Calculated properties

r2SCAN+SOC run on NbAl2W12 (No. 87) finished: mean atomic volume = 15.9 Å3/atom
GGA-PBEsol run on PbF3 (No. 225) finished: mean atomic volume = 22.4 Å3/atom
PET-MAD-S 1.6 (machine-learned potential) run on MgSc3In (No. 63) finished: mean atomic volume = 23.1 Å3/atom
r2SCAN meta-GGA run on Sc4Ni8Pt8Zn3Au (No. 42) finished: mean atomic volume = 14.7 Å3/atom
r2SCAN meta-GGA run on Sr2Pb2SiGe (Pmn21) finished: mean atomic volume = 29.2 Å3/atom
r2SCAN meta-GGA run on Ca6PdAu5 (No. 65) finished: mean atomic volume = 23.1 Å3/atom
GGA-PBEsol run on CsInBr3 (No. 148) finished: mean atomic volume = 36.7 Å3/atom
r2SCAN+rVV10 run on V3Ir (No. 225) finished: mean atomic volume = 13.2 Å3/atom [lab value: V3Ir (Pm-3n): volume 13.70 Å³/atom (diffraction)]
GGA-PBEsol run on CuInSnTe3Se (No. 1) finished: mean atomic volume = 30.2 Å3/atom
GGA-PBEsol run on LaPtSiGe (No. 38) finished: mean atomic volume = 19.9 Å3/atom
HSE12+SOC run on SrPt3Ga2 (No. 191) finished: mean atomic volume = 18.3 Å3/atom
r2SCAN meta-GGA run on Ta4Rh (No. 87) finished: mean atomic volume = 17.1 Å3/atom